honeycomb Na2IrO3: calculated and measured properties

### Band gap
| source | value | notes |
|---|---|---|
| RPBE | 0.00 eV | calculated |
| DFT (PBE) | 0.00 eV | calculated |
| DFT-LDA | 0.00 eV | calculated |
| DFT (PBEsol) | 0.00 eV | calculated |
| optB86b-vdW | 0.00 eV | calculated |
| HSE06+D3 | 1.10 eV | calculated |
| PBE0 | 1.84 eV | calculated |
| r²SCAN+D3 | 0.00 eV | calculated |
| r2SCAN meta-GGA | 0.00 eV | calculated |
| r²SCANh | 0.71 eV | calculated |
| BLYP | 0.00 eV | calculated |
| revPBE+D3 | 0.00 eV | calculated |
| HSE06 hybrid DFT | 0.00 eV | calculated |
| MS2 | 0.00 eV | calculated |
| measured | 0.42 eV | Mott gap, approximate |
| measured | 0.34 eV | monoclinic layered honeycomb, single crystal, 130 K, angle-integrated photoemission with in-situ potassium deposition |

### Bulk modulus
| source | value | notes |
|---|---|---|
| r2SCAN meta-GGA | 108 GPa | calculated |
| measured | 89.9 GPa | single crystal, high-pressure single-crystal X-ray diffraction |
| measured | 100.6 GPa | single crystal, Murnaghan refit |